HfTaNb (P3m1) by MACE-MPA-0 (machine-learned potential) (remark: without LO-TO splitting) → highest optical phonon frequency at Γ 127 cm-1
W5V3 (Cmmm, No. 65) by MACE-MPA-0 (machine-learned potential) (remark: without LO-TO splitting) → highest optical phonon frequency at Γ 282 cm-1
Ta5NbC2As2 (Amm2) by PET-OMat-S (machine-learned potential) (remark: without LO-TO splitting) → highest optical phonon frequency at Γ 720 cm-1
ZrRuFePb (F-43m, No. 216) by vdW-DF-C09 (remark: without LO-TO splitting) → highest optical phonon frequency at Γ 208 cm-1
Ba4CaO5 (I4/m) by MACE-MPA-0 (machine-learned potential) (remark: without LO-TO splitting) → highest optical phonon frequency at Γ 308 cm-1
monoclinic ferrocene (C10H10Fe), at 3 GPa by r2SCAN+D3(BJ) (remark: without LO-TO splitting) → highest optical phonon frequency at Γ 3293 cm-1; vs measured: C10H10Fe (P21/c) at ambient pressure: highest zone-centre phonon = 3105 cm⁻¹ (powder, 295 K, FTIR in KBr pellet)
dhcp Al by PBEsol (remark: without LO-TO splitting) → highest optical phonon frequency at Γ 324 cm-1
Cd2InBiO6 (R3, No. 146) by SevenNet-0 (machine-learned potential) (remark: without LO-TO splitting) → highest optical phonon frequency at Γ 564 cm-1
Ga6AlN3P4 (R3m, No. 160) by PET-OMat-S (machine-learned potential) (remark: without LO-TO splitting) → highest optical phonon frequency at Γ 678 cm-1
CaZnSeTe (R3m, No. 160) by AM05 (remark: without LO-TO splitting) → highest optical phonon frequency at Γ 246 cm-1
ZnIn2Se4 (P-42m, No. 111) by PBEsol (remark: without LO-TO splitting) → highest optical phonon frequency at Γ 212 cm-1
CaAl2Te4 (P-42m, No. 111) by PET-OMAD-S (machine-learned potential) (remark: without LO-TO splitting) → highest optical phonon frequency at Γ 356 cm-1